Simulation summary

Ga4AlAs5 (I-4), neutral As vacancy (next to 4 Ga), 40-atom cell, from the pure elements / SevenNet-0 (machine-learned potential) / formation energy 2.6 eV
ScTaC2 (R-3m), (11-20) surface, 4.8 Å film / RPBE (remark: doubtful: it includes the strain energy of another functional's geometry) / surface energy 3.2 J/m2
(112̄0)-oriented MgHgSeTe surface (R3m, #160), 4.4 Å thick film / PBE / calculated smallest direct gap 2.220 eV
NiSi, (001) film, about 14 Å thick, with Pd for the outermost Ni / PBEsol / mean distance to the nearest neighbour 2.274 Å / height between the outermost atoms 12.83 Å / distance from a replaced site to the nearest atom of the rest of the film 2.403 Å
ζ′-Au₅Sn, neutral Sn_{Au} center (next to 9 Au and 3 Sn), 24-atom supercell / SCAN (remark: doubtful) / density of states within about 0.4 eV of the Fermi level 0.286 states/eV per atom
ordered CdSe₀.₂Te₀.₈ (Cm, #8) / PBE / mean electron effective mass 0.06 m_e
BN (P6̄m2, #187), two-dimensional structure, layer count 3 / rev-vdW-DF2 / cleavage energy 0.4 J/m2
(100)-oriented ferroelectric orthorhombic HfO₂ surface, 13.2 Å thick film / HSE06@PBE / electron affinity 2.3 eV; vs measured: HfO2 (phase not stated): electron affinity = 2.5 eV
GaAl₂PAs₂ (P3m1, #156), S_{As} center (next to 4 Al), 1/8 substitution / PET-MAD-S 1.6+D3(BJ) (machine-learned potential) / substitution energy -0.7 eV
(110)-oriented body-centered cubic W surface, 6.8 Å thick film / LDA (remark: doubtful: it includes the strain energy of another functional's geometry) / surface energy 3.7 J/m2; vs measured: W (Im-3m): mean surface energy = 2.9 J/m²
MgTa2O6 (P42/mnm), (001) surface, 9.2 Å film / LDA (remark: doubtful: it includes the strain energy of another functional's geometry) / surface energy 2.5 J/m2
perovskite BaZrS₃ (Pnma, #62) / HSE06 / calculated smallest direct gap 1.820 eV; vs measured: band gap = 1.85 eV (distorted perovskite, ceramic, optical measurement)
AlGaPAs (Fmm2, #42), Ni_{Al} center (site 1 of 3), x_Ni = 25% / LDA / calculated widest gap near the Fermi level 0.640 eV / calculated gap between filled and empty levels 0.000 eV
(110)-oriented ordered SnS₁.₅Se₀.₅ surface (Imm2, #44), 5.2 Å thick film / HSE06@PBE / calculated smallest direct gap 2.089 eV
TlAlPAs (Pm), (010) surface, 18.7 Å film / PET-OMat-S (machine-learned potential) / surface energy 0.4 J/m2
(110)-oriented zinc blende CdSe surface (F4̄3m, #216), 8.8 Å thick film / PBE+D3(BJ) (remark: doubtful: it includes the strain energy of another functional's geometry) / surface energy 0.4 J/m2
Te5Se3 (Pm-3m) / PET-OMAD-S (machine-learned potential) / bulk modulus 70 GPa
A-type Y2O3 (P-3m1), (11-20) surface, 3.7 Å film / PBEsol / electron affinity 1.8 eV; vs measured: Y2O3 (Ia-3): electron affinity = 1.84 eV
L10 FeNi / PET-OMat-S (machine-learned potential) / volume 11 Å³/atom; vs measured: volume = 11.49 Å³/atom (diffraction)
NbSnS₄ (P2/m, #10), two-dimensional structure, layer count 4 / PBE / density of states within about 0.2 eV of the Fermi level 0.426 states/eV per atom
GeSb₂Se₂Te₂ (R3m, #160), neutral V_{Te} center (3-fold site), 28-atom simulation cell, with respect to the elemental phases / vdW-DF2 (remark: doubtful: it includes the strain energy of another functional's geometry) / formation energy 1.7 eV
KNaTaNbO6 (Pmm2) / PBE (remark: doubtful) / mean electron effective mass 0.42 m_e
K₃AuO (Pm3̄m, #221) / PBE / volume 30 Å³/atom; vs measured: volume = 28.78 Å³/atom (diffraction)
Li₄PdCdIn₂ (R3m, #160), Zn_{Cd} center, 1/4 substitution / PET-MAD-S 1.6 (machine-learned potential) / substitution energy 0.0 eV
YIn₂Ga₉N₁₂ (P1, #1) / PBE0@PBE / calculated widest gap near the Fermi level 2.949 eV / calculated gap between filled and empty levels 2.949 eV
stibnite Sb₂S₃, two-dimensional structure, layer count 2 / r²SCAN+D3(BJ) / cleavage energy 0.5 J/m2
PtNiGa₂ (P4/mmm, #123) / revPBE / calculated band gap 0.0 eV
(112̄0)-oriented AgInS₂ surface (P3m1, #156), 6.1 Å thick film / PBEsol / electron affinity 4.6 eV
ilmenite NaSbO3 (R-3), (11-20) surface, 8.0 Å film / r2SCAN / electron affinity 4.7 eV
InN, (101̄0)-oriented film, thickness: approx. 12 Å / PBEsol / calculated smallest direct gap 0.216 eV
(0001)-oriented Lu surface (P6₃/mmc, #194), 13.4 Å thick film / r²SCAN+SOC / work function 3.5 eV; vs measured: Lu (P63/mmc): work function = 3.33 eV (polycrystal)
Ta4MoS10 (Cm) / r2SCAN / density of states within about 0.4 eV of the Fermi level 0.436 states/eV per atom